formula, symmetry, system, functional, remark, result, observed
Pb₄SeTe₃, P4/mmm, -, HISS, -, calculated min. direct gap 0.821 eV, -
GeSnS₂Se₂, Cm, -, rVV10, -, lowest optical phonon frequency at Γ (imaginary shown as negative) 66.89 cm^-1, -
Pt₃S₂Se₂Te₂, P3m1, -, rVV10, -, bulk modulus B0 56 GPa, -
SnGeSi₈C₂, Cm, -, DFT (r2SCAN), -, cell volume per atom 18.0 Å^3/atom, -
LuLaO₃, P6̄m2, -, HSE06+BSE, -, refractive index at 589 nm including excitonic effects 1.952, -
LaZnPO, P4/nmm, -, DFT (r2SCAN), -, ΔEf -2.12 eV atom⁻¹, -
Mg₂Sb₃As, C2, -, DFT (PBEsol), without LO-TO splitting, maximum zone-center phonon frequency (no LO-TO splitting) 275 cm^-1, -
ZrAgGa2, P4/mmm, at 6 GPa, hybrid DFT (HSE06), -, lowest optical phonon frequency at Γ (imaginary shown as negative) 103.2 cm^-1, -
HgZn4STe4, R3m, -, r2SCAN50+SOC, -, calculated min. direct gap 2.666 eV, -
RuMo₂Nb₃, P4/mmm, -, hybrid DFT (HSE06), -, cell volume per atom 16.2 Å^3/atom, -
Ru₄FeMnZr₂, I4/mmm, -, DFT (PBEsol), -, cell volume per atom 14.8 Å^3/atom, -
InIrZrMg, F4̄3m, -, PET-OMAD-S (machine-learned potential), -, bulk modulus B0 135 GPa, -
FeInB₂O₆, R3̄, uniaxial strain ε = -1% along [112̄0], hybrid DFT (HSE06), not the ground state, largest local magnetic moment (spin contribution) 4.241 μ_B; strain energy 0.850 meV/atom; uniaxial stress (tension positive) -2.796 GPa, -
Pt₃Ta₄, P6/mmm, -, HSE12s+SOC, -, calculated band gap 0.00 eV, -
Na2H2ClF3, Pm, +3% biaxial strain in the (001) plane, DFT (PBEsol), -, lowest optical phonon frequency at Γ (imaginary shown as negative) 59.87 cm^-1, -
Fe3PtNi2, P3m1, -, DFT (r2SCAN), -, mean density of states in a window of roughly ±0.2 eV centred on EF 0.877 states/eV per atom; spin polarisation in the vicinity of the Fermi level -67.14 %; largest local magnetic moment (spin contribution) 3.071 μ_B, -
HfCrAs₂, P3̄m1, -, AM05, -, mean density of states in a window of roughly ±0.4 eV centred on EF 0.486 states/eV per atom; largest local magnetic moment (spin contribution) 2.814 μ_B, -
1T-SnSe₂, P3̄m1, +1.12% [112̄0]/[0001] shear strain, SCAN0, -, calculated min. direct gap 2.779 eV, unstrained SnSe2 (P-3m1): smallest direct gap 1.62 eV (optical measurement)
NiTa₅, P2/m, -, DFT (PBEsol), -, mean density of states in a window of roughly ±0.4 eV centred on EF 0.993 states/eV per atom; max. Γ phonon freq. (computed cell) 195.8 cm^-1, -
Ru₃Ti₂Y, P4/mmm, -, DFT (r2SCAN), -, lowest optical phonon frequency at Γ (imaginary shown as negative) 88.44 cm^-1, -
Al₅InP₄Sb₂, P3m1, -, DFT (PBEsol), -, mean density of states in a window of roughly ±0.4 eV centred on EF 0.117 states/eV per atom; Hill-averaged shear modulus GH 30.87 GPa; E_Hill 80.41 GPa; elastic stiffness coefficient c11 112.1 GPa; elastic stiffness coefficient c12 44.62 GPa; elastic stiffness coefficient c13 41.01 GPa, -
RhTi₂, I4/mmm, uniaxial strain ε = -2% along [001], hybrid DFT (HSE06), -, calculated band gap 0.00 eV, "unstrained RhTi2 (phase not stated): band gap 0 eV (a metal, no gap)"
YCuTe₂, R3m, -, WC, doubtful: the gap is so narrow that the bands may be inverted, harmonic average of the effective mass of holes over crystal directions 0.309 m0, -
ScInN2, P4/nmm, "+1.5% biaxial strain in the (001) plane, other dimensions held", DFT (PBEsol), -, strain energy 6.737 meV/atom; mean in-plane stress (negative in compression) 6.165 GPa, -
ZnNbSc₂, P4/mmm, -, PET-MAD-S 1.6 (machine-learned potential), -, Hill-averaged shear modulus GH 34.27 GPa; E_Hill 90.37 GPa; elastic stiffness coefficient c11 124.5 GPa; elastic stiffness coefficient c12 50.23 GPa; elastic stiffness coefficient c13 74.05 GPa; elastic stiffness coefficient c33 100.6 GPa, -
ZnBe₂As₂, P3m1, -, DFT (PBEsol), -, calculated band gap 0.00 eV, -
SnGeO₄, I4̄m2, +2% (001) biaxial strain, hybrid DFT (HSE06), -, calculated band gap 3.06 eV, -
Sc₃K₃Se₂STe₃, Cm, "uniaxial [100] strain of +1.6%, laterally clamped", LDA+SOC, -, calculated min. direct gap 1.014 eV, -
ε-Bi₂O₃, Pccn, +3% (100) biaxial strain, r2SCAN+D3(BJ), -, ⟨ε∞⟩ 5.066; polarization-averaged long-wavelength refractive index 2.251, "unstrained Bi2O3 (monoclinic, P21/c): refractive index 2.45 (at 589 nm, only one index listed)"
Pb2Zn2STe2Se, Pm, -, PET-OMAD-S (machine-learned potential), -, Hill-averaged shear modulus GH 13.06 GPa; E_Hill 34.81 GPa; VRH Poisson's ratio 0.333; longitudinal sound velocity vl (polycrystalline) 2.765 km/s; polycrystalline shear wave velocity 1.385 km/s; ΘD (elastic) 152.7 K, -
IrHf₃Zr₂, R3̄m, -, DFT (r2SCAN), -, mean density of states in a window of roughly ±0.2 eV centred on EF 0.975 states/eV per atom; direction-averaged ωp 3.509 eV; ωp (basal plane) 3.229 eV; Drude plasma frequency for light polarized along c 4.011 eV; (ρλ)_avg over directions 14.28 10⁻¹⁶ Ω m²; in-plane ρλ product 15.97 10⁻¹⁶ Ω m², -
Sn₄Rh₄Ca₃Sr, I4mm, -, hybrid DFT (HSE06), -, ΔEf -0.77 eV atom⁻¹, -